First-principles data

Within HSE06@PBE, orthorhombic SiS2 (biaxially strained by +2.4% in the (100) plane, cell otherwise fixed) is found to have a calculated smallest direct gap of 4.234 eV.

Within HSE06, Ga3AlP4 in R3m (on the lattice of Ga3AlAs4) is found to have a calculated smallest direct gap of 1.973 eV.

hexagonal ordered Mg0.5Zn0.5O in P-6m2, no. 187 (+2% (0001) biaxial strain) was studied in WC, where its calculated smallest direct gap equals 1.922 eV. As measured, Mg0.5Zn0.5O (alloy, P63mc) has a band gap of 4.5 eV (film).

rhombohedral ordered Ga0.5Al0.5N in R3m, no. 160 (at 4.5 GPa) was studied in GW (G₀W₀@PBEsol), where its calculated smallest direct gap equals 4.300 eV.

rock-salt NaBr in Fm-3m was studied in GW (G₀W₀@PBE), where its calculated smallest direct gap equals 6.761 eV. In the lab, it shows a band gap of 7.1 eV.

chalcopyrite CdGeAs2 was studied in TASK, where its calculated smallest direct gap equals 0.547 eV. Experiment gives CdGeAs2 (I-42d) a band gap of 0.53 eV (0 K).

LuVSe4 in I41/amd was studied in PBE0, where its calculated smallest direct gap equals 1.798 eV.

tetragonal SiSe2 in I-42d, no. 122 was studied in mBJ, where its calculated smallest direct gap equals 3.197 eV.

zinc-blende ZnS in F-43m was studied in HSE06@PBE, where its calculated smallest direct gap equals 3.395 eV. In the lab, it shows a band gap of 3.67 eV (sphalerite).

Within HSE06@PBE, rutile SnO2 is found to have a calculated smallest direct gap of 2.716 eV. Measurements on it find a band gap of 3.5 eV (rutile).

trigonal GaBNP in P3m1, no. 156 was studied in GW (G₀W₀@PBE), where its calculated smallest direct gap equals 1.519 eV.

stishovite (SiO2) (at 8 GPa) was studied in GW (G₀W₀@PBEsol), where its calculated smallest direct gap equals 8.724 eV. Measurements on SiO2 (P42/mnm) at ambient pressure find an optical gap of 8.75 eV (single crystal, 290 K, optical absorption threshold).

Within HSE06@PBE, cubic Ag2PtCl6 (silver platinum chloride) in Fm-3m, no. 225 (lattice parameters set to K2PtCl6 values) is found to have a calculated smallest direct gap of 3.030 eV.

Within GW (G₀W₀@PBE), Nowotny–Juza LiZnAs (at 4 GPa) is found to have a calculated smallest direct gap of 1.784 eV. Experimentally, LiZnAs (F-43m) at ambient pressure has a band gap of 1.51 eV.

rocksalt CaS in Fm-3m, no. 225 was studied in PBE0, where its calculated smallest direct gap equals 5.232 eV. In the lab, CaS (Fm-3m) shows a smallest direct gap of 5.3 eV.

Within HSE06@PBE, w-BN (at 16 GPa) is found to have a calculated smallest direct gap of 10.19 eV. Measurements on BN (hexagonal (h-BN), P63/mmc) find a smallest direct gap of 6.4 eV (film, 300 K, photocurrent spectroscopy).